DFT results

Compound, Symmetry, Case, Functional, Remark, Result, experiment
Zn2InGaAl2O8, C2/m, -, MACE-MPA-0+D3(BJ) (machine-learned potential), -, ΔEf -2.30 eV/atom, -
brucite (H2MgO2), -, "2D slab, N = 4 layers", HSE06@PBE, -, calculated band-gap energy 5.01 eV, -
AuInSn2, -, "(110)-oriented film, film thickness ~7 Å, plane indexed on the ordered lattice, Cu replacing the outermost In atoms", DFT-PBE, -, work function Φ 4.35 eV, -
Ta2W3C2N3, P3m1, -, PW91, -, density of electronic states g(E) within roughly 0.4 eV on either side of the Fermi level 0.175 states/eV per atom, -
GaAlP2, P3m1, "(11-20) face, t_film = 5.8 Å", DFT-PBE, -, conduction band minimum below the vacuum level 4.56 eV, -
fluorite CdF2, Fm-3m, "(111) face, t_film = 6.2 Å", revTPSS, -, ionization energy 8.20 eV, "CdF2 (Fm-3m): ionisation energy = 11.7 eV (photoemission threshold, Ar-sputtered and annealed surface, UPS)"
SnSi4C5, R3m, "neutral vacant carbon site (site 4 of 5), 30-atom supercell, referenced to the pure elements", DFT-r2SCAN, -, energy of formation 0.42 eV, -
NbNO, I41md, "(110) surface, 7.0 Å film", HSE06@PBE, -, ionization energy 7.14 eV, -
InGaS2, R3m, "2D slab, N = 2 layers", revPBE+D3(BJ), -, harmonic average of the effective mass of holes over crystal directions 3.704 mₑ, -
PbSnSb2, P-6m2, "(11-20) face, t_film = 7.7 Å", DFT (LDA), doubtful, density of electronic states g(E) within roughly 0.2 eV on either side of the Fermi level 0.505 states/eV per atom, -
Ni2Pd2Pt2Si3, Amm2, -, DFT-PBE, -, ΔEf -0.59 eV/atom, -
In3Al2Sb5, Cm, -, DFT-PBEsol, -, volume 32.4 Å3/atom, -
SnSi3, P-4m2, "neutral Si interstitial, 32-atom cell, Sn-rich", DFT-PBE, doubtful: it includes the strain energy of another functional's geometry, energy of formation 3.22 eV, -
HfTaS2Te2, P2/m, "2D slab, N = 2 layers", DFT-PBE, -, calculated band-gap energy 0.00 eV, -
Zn2SnO4, Pbam, -, DFT-PBE, -, ΔEf -1.47 eV/atom, -
orthorhombic GeS, -, -, rev-vdW-DF2, -, cell length a 10.60 Å; b 3.685 Å; c lattice constant 4.283 Å, "a = 10.481, b = 3.646, c = 4.299 Å (diffraction, on the paper's own axes)"